DFT results

Compound, Symmetry, Case, Functional, Remark, Result, experiment
ReMoPAs3, Cm, -, HSE06, -, volume per atom 16 Å³ per atom, -
Ba2CuAgSb2, P-6m2, +1% uniaxial strain along [11-20], PBEsol, -, "energy relative to the unstrained structure 0.608 meV/atom; uniaxial stress (+ tensile, − compressive) 0.788 GPa", -
α-silver gallate, "R-3m, rhombohedral", biaxially strained by +2.25% in the (0001) plane, TPSSh, -, calculated band gap 1.4 eV, "unstrained AgGaO2 (3-layer polytype, R-3m): band gap = 2.5 eV (powder, diffuse reflectance)"
MgCd3Po4, P-43m, -, PBEsol, -, volume per atom 37 Å³ per atom, -
carbon dioxide, "P4₂/mnm, tetragonal", at 6 gigapascals, GW (G0W0@PBE), "doubtful: the step to a band edge, which was taken from another method's bands, may not hold here", calculated band gap 10.0 eV, -
C6H3I3, P212121, -, optB86b-vdW, doubtful, hole effective mass (harmonic mean over directions) 1.908 m₀, -
cesium strontium phosphide CsSrP, "P4/nmm, tetragonal", -, r2SCAN+D4, -, hole effective mass (harmonic mean over directions) 1.062 m₀, -
intermetallic FeCoPtAu₅, "Pmm2, orthorhombic", -, AM05, -, density of states N(E) averaged over approximately E_F ± 0.2 eV 0.622 states/eV per atom; spin polarisation in the vicinity of the Fermi level -54.18 %; maximum local spin moment 2.967 μB, -